Simulation summary

When the Se_Te defect (site 1 of 6) in monoclinic Bi2SbScTe6 [Pm] (1 in 24) is calculated with r2SCAN+D3(BJ)-ATM, the calculated width of the largest electronic gap close to EF is 0.790 eV and the calculated HOMO-LUMO gap is 0.790 eV.
We ran MACE-MPA-0 (machine-learned potential) on a neutral H interstitial in Hf2Se3 [R-3] (30-atom cell, Se-rich) and found that its E_f is -0.1 eV.
We ran r2SCAN+D3(BJ) on a neutral Te vacancy in a sheet of Ga2TeSe (32-atom cell) and found that its ionization potential (IP) is 5.4 eV.
When trigonal AlGa2Pd2 [P-3m1] is calculated with r²SCAN, the V/N is 16 Å^3/atom.
We ran HSE06 on a cubic GaMgNiRu(110) slab [F-43m] (8.4 Å film) and found that its workfunction is 4.1 eV.
We ran WC on the V_Ni^0 defect in hexagonal GaLaNi [P6_3/mmc] (24-atom cell, from the pure elements) (remark: doubtful: it includes the strain energy of another functional's geometry) and found that its E_f is 1.2 eV.
We ran TM on tetragonal Ge2LaO8Ta [I-4] and found that its calculated width of the largest electronic gap close to EF is 3.267 eV and its calculated HOMO-LUMO gap is 3.267 eV.
When monoclinic Cl2IK [C2/c] is calculated with r²SCAN, the V/N is 38 Å^3/atom. Measurements on Cl2IK (P21/c) find a volume of 33.47 Å³/atom (diffraction).
When trigonal MnO6PbTe [P312] is calculated with mBEEF (remark: not the ground state), the largest local magnetic moment (spin contribution) is 2.793 μ_B.
When orthorhombic MoN3Y [Ama2] is calculated with r2SCAN+SOC (remark: doubtful: it includes the strain energy of another functional's geometry), the E_f is -1.1 eV atom⁻¹.
We ran r²SCAN on Zn substituting for B in NaBH4 [P42/nmc] (1 in 8) and found that its substitution energy E_sub is 4.7 eV.
We ran MS-B86bl on tetragonal Ga5PtU [P4/mmm] (remark: not the ground state) and found that its electronic density of states near the Fermi level (within about 0.4 eV) is 0.923 states/eV per atom.
We ran optB86b-vdW on RhBiS2 [R-3m] and found that its electronic density of states near the Fermi level (within about 0.4 eV) is 0.262 states/eV per atom.
When monoclinic GeMnNi4Si5 [Cm] is calculated with r²SCAN, the net magnetic moment μ is 0.4 Bohr magnetons per atom.
When a tetragonal Au2NiZn3(101) slab [P4/mmm] (8.6 Å film) is calculated with PET-OMat-S (machine-learned potential), the specific surface energy is 1.0 J/m2.
When tetragonal InPd3Sn4Sr2 [P-4m2] is calculated with r2SCAN+SOC, the electronic density of states near the Fermi level (within about 0.4 eV) is 0.414 states/eV per atom.
When the Pb_In defect (site 1 of 2) in tetragonal AuIn3Mg12 [P4/mmm] (1 in 6) is calculated with r2SCAN+SOC, the substitution energy E_sub is 0.1 eV.
We ran HSE06 on the Re_Cu defect in delafossite AlCuO2 [R-3m] (1 in 16) (remark: doubtful) and found that its calculated width of the largest electronic gap close to EF is 0.780 eV.
We ran PET-OMAD-S (machine-learned potential) on a tetragonal IrLaP2Ru(100) slab [P4/nmm] (4.2 Å film) and found that its specific surface energy is 1.4 J/m2.
We ran HSE06 on the V_P^0 defect (site 4 of 8) in monoclinic ordered In0.5Ga0.375Al0.125P [Pm] (32-atom cell) and found that its calculated width of the largest electronic gap close to EF is 0.660 eV and its calculated HOMO-LUMO gap is 0.000 eV.
We ran r²SCAN on chalcopyrite As2GeMg and found that its V/N is 25 Å^3/atom.
When Pb substituting for Sb in a sheet of SbSeO (1 in 10) is calculated with mBEEF (remark: doubtful), the workfunction is 5.1 eV.
When monoclinic AlCo2CuPt4 [Cm] is calculated with r²SCAN, the a-axis lattice constant is 16.93 angstrom, the lattice parameter b is 2.761 angstrom, the c-axis length is 4.748 angstrom, the crystallographic density Dx is 14.85 g/cm^3, the average nearest-neighbor distance ⟨dNN⟩ is 2.599 angstrom and the conventional unit cell angle β is 94.82 °.
We ran LDA on Mg2ZrTi [P4mm] (remark: doubtful: it includes the strain energy of another functional's geometry) and found that its E_f is 0.0 eV atom⁻¹.
When the V_Mg^0 defect in monoclinic ordered Mg0.25Cd0.25Zn0.5O [P2/m] (32-atom cell) is calculated with LDA, the calculated width of the largest electronic gap close to EF is 0.819 eV and the calculated HOMO-LUMO gap is 0.000 eV.
We ran LDA on a 2D sheet of monoclinic AlPS4 [C2/m] (1 layer) (remark: doubtful: it includes the strain energy of another functional's geometry) and found that its E_f is -0.7 eV atom⁻¹.
When the Fe_Cu defect in monoclinic Al6CuRu3 [C2] (1 in 4) is calculated with r²SCAN, the substitution energy E_sub is -0.3 eV.
We ran r²SCAN on a tetragonal CoGa2Ir(110) slab [P4/mmm] (6.3 Å film) and found that its workfunction is 4.8 eV.
When the V_As^0 defect (site 5 of 5) in monoclinic Al2As5Ga4P [Pm] (24-atom cell, from the pure elements) is calculated with mBEEF (remark: doubtful: it includes the strain energy of another functional's geometry), the E_f is 4.4 eV.
We ran r2SCAN+rVV10+SOC on the V_P^0 defect (next to 2 Ga and 2 In) in monoclinic ordered In0.4Ga0.6P0.8As0.2 [Cm] (30-atom cell, from the pure elements) (remark: doubtful: it includes the strain energy of another functional's geometry) and found that its E_f is 3.3 eV.
When a neutral Zr vacancy in Tl2ZrSe3 [P21/m] (24-atom cell) is calculated with GW (G0W0@HSE06) (remark: doubtful), the calculated width of the largest electronic gap close to EF is 0.827 eV and the calculated HOMO-LUMO gap is 0.827 eV.
When the (110) surface of CaBi [P4/mmm] (10.5 Å film) is calculated with PBEsol, the workfunction is 3.4 eV.